{"compound": "BiThTe", "space_group": "P4/nmm, no. 129", "method": "r2SCAN, intrinsic part, bands filled at 300 K", "spin Hall conductivity (r2SCAN) [ħ/e S/cm]": 12, "r²SCAN intrinsic SHC for a spin current polarized along its flow direction [ħ/e S/cm]": 103}
{"compound": "YPtSi", "space_group": "Pnma, no. 62", "method": "r2SCAN", "width of the photon-energy range with indefinite permittivity [eV]": 0.00, "CIE 1976 a,b chroma": 4, "L* value": 72, "CIELAB red–green component": 1, "CIELAB b*": 4, "minimum plasma energy over polarizations [eV]": 3.47}
{"compound": "Zr2Cu", "space_group": "I4/mmm", "experiment": "volume = 19.33 Å³/atom (diffraction)", "method": "rev-vdW-DF2", "cell volume per atom [Å³/atom]": 19.1}
{"compound": "RbGa(SeO4)2", "space_group": "P321, no. 150", "method": "r2SCAN", "calculated density [g cm⁻³]": 3.89, "formation energy with respect to competing phases [meV/atom]": 60, "crystal binding energy relative to isolated atoms [eV per atom]": 3.79}